Within PBE, wurtzite CuI (P63mc) is found to have a calculated Eg of 1.16 eV. When CuI (F-43m) is measured, the band gap is 2.95 eV.

SnSiO4 (Cmmm) (on the lattice of SnGeO4) was studied in HSE06@PBE, where its calculated Eg equals 2.53 eV.

Within PBE+D3(BJ), PbBi6Te10 (R-3m, #166) ((0001)-plane biaxial strain: -1.5%) is found to have a calculated Eg of 0.38 eV.

Within HSE06@PBE, Sn2HfGeAs4 (Cm, #8) is found to have a calculated Eg of 0.74 eV.

Within PBE0@PBE, Hf2ZrS6 (R-3, #148) ((0001)-plane biaxial strain: +1.5%) is found to have a calculated Eg of 2.50 eV.

WSSe (P-3m1) (+2.4% biaxial strain in the (0001) plane, other dimensions held) was studied in LDA (VWN), where its calculated Eg equals 0.66 eV. When WSSe (P3m1) is measured, the optical gap is 1.9 eV (film, 1 layer, 0 K, photoluminescence).

ordered Sn0.5Ge0.5O2 (Cc, #9) (same cell size and shape as SnSiO4) was studied in PBE+D3(BJ), where its calculated Eg equals 2.68 eV.

Within rSCAN, YTiGe (P4/nmm, #129) ((001)-plane biaxial strain: +2.4%) is found to have a calculated Eg of 0.00 eV.

Within PBE, Pb3S2Se (P-3m1, #164) (uniaxial strain ∥ [11-20]: +0.75%) is found to have a calculated Eg of 0.19 eV.

Bi-2212 (Bi2Sr2CaCu2O8) (I4/mmm, #139) (at 3 GPa) was studied in AM05, where its calculated Eg equals 0.00 eV.

Within PBE0, PbGeSSe (Pm, #6) ((001)-plane biaxial strain: -2.4%) is found to have a calculated Eg of 1.46 eV.

Within SCAN, ZnSiAs2 (R3m) is found to have a calculated Eg of 0.00 eV. When ZnSiAs2 (I-42d) is measured, the band gap is 1.74 eV.